Computed values

r²SCAN gives Ag3PSe4 [Pmn21] (remark: without LO-TO splitting) a highest phonon wavenumber at q = 0 (without LO–TO splitting) of 417 1/cm.
r2SCAN+rVV10 gives monoclinic Sb₄O₅Cl₂ [P2₁/c] (remark: without LO-TO splitting) a highest phonon wavenumber at q = 0 (without LO–TO splitting) of 850 1/cm.
r²SCAN gives Sr(SCN)2 [C2/c] (remark: without LO-TO splitting) a highest phonon wavenumber at q = 0 (without LO–TO splitting) of 2099 1/cm.
r2SCAN+U gives Cr(SeO3)2 [P21/c] (remark: without LO-TO splitting) a highest phonon wavenumber at q = 0 (without LO–TO splitting) of 827 1/cm.
r²SCAN gives hexagonal Ni₂Ge (dinickel germanide) [P6₃/mmc] (remark: has imaginary modes; without LO-TO splitting) a highest phonon wavenumber at q = 0 (without LO–TO splitting) of 297 1/cm.
r2SCAN+U predicts that triclinic Co₃Mg₂O₈ [P1̄] (remark: without LO-TO splitting) has a highest phonon wavenumber at q = 0 (without LO–TO splitting) of 711 1/cm.
r²SCAN gives tetragonal BiInNi₂Zr₂ [I4̄2d] (remark: without LO-TO splitting) a highest phonon wavenumber at q = 0 (without LO–TO splitting) of 221 1/cm.
r2SCAN+U gives monoclinic Co₂(OH)₃Cl (dicobalt chloride trihydroxide) [C2/m] (remark: without LO-TO splitting) a highest phonon wavenumber at q = 0 (without LO–TO splitting) of 3722 1/cm.
r²SCAN gives orthorhombic IrLa₃O₇ [Cmcm] (remark: has imaginary modes; without LO-TO splitting) a highest phonon wavenumber at q = 0 (without LO–TO splitting) of 656 1/cm.
r2SCAN+rVV10 predicts that hexagonal GST-124 [R3̄m] (remark: without LO-TO splitting) has a highest phonon wavenumber at q = 0 (without LO–TO splitting) of 174 1/cm. As measured, GeSb2Te4 (alloy, R-3m) has a highest zone-centre phonon of 172.5 cm⁻¹ (film, Raman scattering at 633 nm).
r²SCAN gives rhombohedral In₃O₇P [R3m] (remark: without LO-TO splitting) a highest phonon wavenumber at q = 0 (without LO–TO splitting) of 1043 1/cm.
r2SCAN+U gives Ca5FeSi6O18 [P-1] (remark: without LO-TO splitting) a highest phonon wavenumber at q = 0 (without LO–TO splitting) of 1088 1/cm.
r²SCAN gives triclinic V₃S₅ [P1̄] (remark: has imaginary modes; without LO-TO splitting) a highest phonon wavenumber at q = 0 (without LO–TO splitting) of 401 1/cm.
r²SCAN predicts that orthorhombic Cu₂BiO₄ [Fddd] (remark: has imaginary modes; without LO-TO splitting) has a highest phonon wavenumber at q = 0 (without LO–TO splitting) of 593 1/cm.
r2SCAN+rVV10 predicts that cubic AuBa₂As [Fm3̄m] (remark: without LO-TO splitting) has a highest phonon wavenumber at q = 0 (without LO–TO splitting) of 108 1/cm.
r2SCAN+rVV10 predicts that orthorhombic UCuCsSe₃ [Cmcm] (remark: without LO-TO splitting) has a highest phonon wavenumber at q = 0 (without LO–TO splitting) of 204 1/cm.
r2SCAN+rVV10 gives triclinic C₁₈H₁₈CoN₄O₆ [P1̄] (remark: without LO-TO splitting) a highest phonon wavenumber at q = 0 (without LO–TO splitting) of 3565 1/cm.
r²SCAN gives rhombohedral CrScS₃ [R3̄] (remark: without LO-TO splitting) a highest phonon wavenumber at q = 0 (without LO–TO splitting) of 356 1/cm.
r²SCAN gives tetragonal Hg₂RaF₈ [I422] (remark: has imaginary modes; without LO-TO splitting) a highest phonon wavenumber at q = 0 (without LO–TO splitting) of 483 1/cm.
r²SCAN predicts that monoclinic WAgBa₂O₆ [C2/m] (remark: without LO-TO splitting) has a highest phonon wavenumber at q = 0 (without LO–TO splitting) of 812 1/cm.
r²SCAN gives monoclinic SnP₂O₇ (stannic pyrophosphate) [P2₁/c] (remark: without LO-TO splitting) a highest phonon wavenumber at q = 0 (without LO–TO splitting) of 1266 1/cm.
r²SCAN predicts that monoclinic ordered Hf₀.₅Zr₀.₅O₂ [P2₁/c] (remark: without LO-TO splitting) has a highest phonon wavenumber at q = 0 (without LO–TO splitting) of 790 1/cm.
r²SCAN gives cubic V₄SnS₈ [F4̄3m] (remark: without LO-TO splitting) a highest phonon wavenumber at q = 0 (without LO–TO splitting) of 415 1/cm.
r2SCAN+rVV10 gives monoclinic TbO₂H₂Cl [P2₁/m] (remark: without LO-TO splitting) a highest phonon wavenumber at q = 0 (without LO–TO splitting) of 3734 1/cm.